Simulation summary

Ge3Si3N8 (space group P-6), +1.5% biaxial strain in the (0001) plane by HSE06@PBE => computed VBM–CBM gap 4.12 eV
Ga$_{5}$AlN$_{6}$ (space group R3, #146), (0001) plane strained biaxially by -2.4% by GFN1-xTB (tight binding) => strain energy 10.35 meV atom⁻¹, half-trace of the in-plane stress tensor (compression negative) -5.574 GPa
ordered SnS$_{1.25}$Se$_{0.75}$ (space group Cm, #8) by GGA-PBE (remark: doubtful) => m$_{h}$* (harmonic average over directions) 0.682 m_0
MgHgS2 (space group R3m), -2.4% biaxial strain in the (0001) plane by HSE06@PBE => computed VBM–CBM gap 1.76 eV
Mn$_{2}$Co$_{5}$Ni (space group P4/mmm, #123) by GGA-PBEsol (remark: doubtful) => mean density of states in a window of roughly ±0.2 eV centred on E$_{F}$ 1.504 states/eV per atom, spin polarization near the Fermi level -14.92 %, max. atomic spin moment m$_{s}$ 1.410 μ_B
SiGe (space group Cm), +1.5% uniaxial strain along [100] by GFN1-xTB (tight binding) => strain energy 1.946 meV atom⁻¹, uniaxial stress σ (positive in tension) 1.683 GPa
titanium orthosilicate (TiSiO$_{4}$) (space group C2, #5) by revPBE => conduction-band effective mass 2.57 m_0
HfTiB4 (space group P6/mmm) by MACE-MPA-0 (machine-learned potential) => min. optical phonon freq. at Γ (imag. as negative) 201.9 cm-1
ordered GaSe$_{0.5}$S$_{0.5}$ (space group R3m, #160), at 6 gigapascals by PBE+D3(BJ) => a-axis length 3.591 Å, cell length c 21.93 Å, density 5.096 g/cm3, average nearest-neighbor distance 2.371 Å, shortest bond length from Ga to its first coordination sphere 2.336 Å, maximum first-shell Ga–neighbour separation r$_{max}$ 2.415 Å
ordered Ga$_{1.5}$Al$_{0.5}$O$_{3}$ (space group R3, #146), (0001) plane strained biaxially by -1% by HSE06@PBE => computed VBM–CBM gap 4.84 eV [expt.: Ga1.5Al0.5O3 (alloy, monoclinic beta, C2/m): band gap = 5.15 eV (film, XPS energy loss onset)]
AgCu$_{4}$NiSn$_{2}$ (space group R3m, #160) by GGA-PBEsol => mean density of states in a window of roughly ±0.2 eV centred on E$_{F}$ 0.310 states/eV per atom
Sr$_{2}$TiRuO$_{6}$ (space group P4/mmm, #123), (100) plane strained biaxially by -1.2% by r²SCAN => V/N 11.9 Å³ per atom
VRuO$_{4}$ (space group Cmmm, #65), uniaxial [001] strain of -2.4% by GGA-PBE => maximum first-shell V–neighbour separation r$_{max}$ 1.911 Å, mean strain normal to the load axis 0.697 %
Mn$_{6}$IrPd (space group P-6m2, #187), +1.6% uniaxial deformation along [0001], cell otherwise fixed by LDA (VWN) => mean density of states in a window of roughly ±0.2 eV centred on E$_{F}$ 0.797 states/eV per atom
Zr2Fe4SnC (space group P4/mmm) by PET-MAD-S 1.6 (machine-learned potential) => V/N 13.1 Å³ per atom
CdZn$_{2}$SeTe$_{2}$ (space group Cm, #8), (010) plane strained biaxially by -2.4% by r²SCAN => a-axis length 13.99 Å, b 4.392 Å, cell length c 5.965 Å, density 5.766 g/cm3, average nearest-neighbor distance 2.534 Å, shortest bond length from Se to its first coordination sphere 2.425 Å
Ba$_{2}$ZrTiO$_{6}$ (space group P4mm, #99), (001) plane strained biaxially by -3.6% by MACE-MPA-0+D3(BJ) (machine-learned potential) => strain energy 30.54 meV atom⁻¹, half-trace of the in-plane stress tensor (compression negative) -7.970 GPa
rhenium ditelluride (ReTe$_{2}$), 2D slab by MACE-MPA-0 (machine-learned potential) => min. optical phonon freq. at Γ (imag. as negative) 90.83 cm-1
Pb$_{2}$TiTaO$_{6}$ (space group P4/mmm, #123), uniaxial [110] strain of +1.6% by GGA-PBE (remark: doubtful) => max. atomic spin moment m$_{s}$ 0.343 μ_B
WMoS2Te2 (space group P-6m2), +1% uniaxial strain along [0001] by PET-OMAD-S+D3(BJ) (machine-learned potential) => min. optical phonon freq. at Γ (imag. as negative) 34.00 cm-1
wurtzite AlN (space group P63mc), -1.6% uniaxial strain along [11-20] by GGA-PBEsol => mean strain normal to the load axis 0.400 %
Zr3SSe5 (space group P3m1) by HSE06@PBE => computed VBM–CBM gap 1.07 eV
Sc$_{2}$Si$_{3}$N$_{4}$O$_{3}$ (space group P-42$_{1}$m, #113) by PBE0 => computed VBM–CBM gap 4.39 eV
CoNi$_{3}$Ge$_{2}$Si$_{2}$ (space group Pm, #6), +3% uniaxial deformation along [010], cell otherwise fixed by GGA-PBEsol => mean density of states in a window of roughly ±0.2 eV centred on E$_{F}$ 0.317 states/eV per atom, strain energy 6.371 meV atom⁻¹, uniaxial stress σ (positive in tension) 5.487 GPa